Computed values

[r2SCAN+D3(BJ)] 1T-niobium disulphide: lattice constant a = 3.370 Å, c-axis lattice parameter = 5.877 Å; vs expt.: NbS2 (P-3m1): a = 3.42, c = 5.938 Å (film, 293 K, synchrotron powder XRD)
[r2SCAN] MgSc3Fe2 in P4/mmm: lattice constant a = 3.151 Å, c-axis lattice parameter = 10.76 Å, mass density = 4.210 g/cc, average distance from each atom to its closest neighbor = 2.734 Å, shortest interatomic distance = 2.629 Å
[r2SCAN] NbRuAl2 in P4/mmm: lattice constant a = 2.973 Å, c-axis lattice parameter = 6.782 Å
[r2SCAN] NiHfAs2 in P4/nmm: lattice constant a = 3.795 Å, c-axis lattice parameter = 8.858 Å, mass density = 10.07 g/cc, average distance from each atom to its closest neighbor = 2.564 Å, shortest interatomic distance = 2.375 Å
[r2SCAN] CdO in Fm-3m, Sc substituting for Cd, 1 in 16: lattice constant a = 4.724 Å, average of the 6 shortest interatomic distances from the doping site = 2.183 Å, change in cell volume per atom = -0.014 %
[HSE06] zinc telluride (ZnTe) in P6422, Si substitutional on Zn (Si_Zn), with 16.7% silicon: lattice constant a = 4.283 Å, c-axis lattice parameter = 9.871 Å, average of the 4 shortest interatomic distances from the doping site = 2.848 Å, change in cell volume per atom = 0.088 %
[r2SCAN+rVV10] W2Mo2STe7 in P3m1, Cr substituting for W (next to 6 Te), 1 in 6: lattice constant a = 3.484 Å, c-axis lattice parameter = 27.95 Å, average of the 6 shortest interatomic distances from the doping site = 2.636 Å, change in cell volume per atom = -0.453 %
[r2SCAN] Sc5Sb3S in P63/mcm, In substituting for Sc (8-fold site), 10% In: lattice constant a = 8.548 Å, c-axis lattice parameter = 6.189 Å, average of the 8 shortest interatomic distances from the doping site = 3.124 Å, change in cell volume per atom = 2.191 %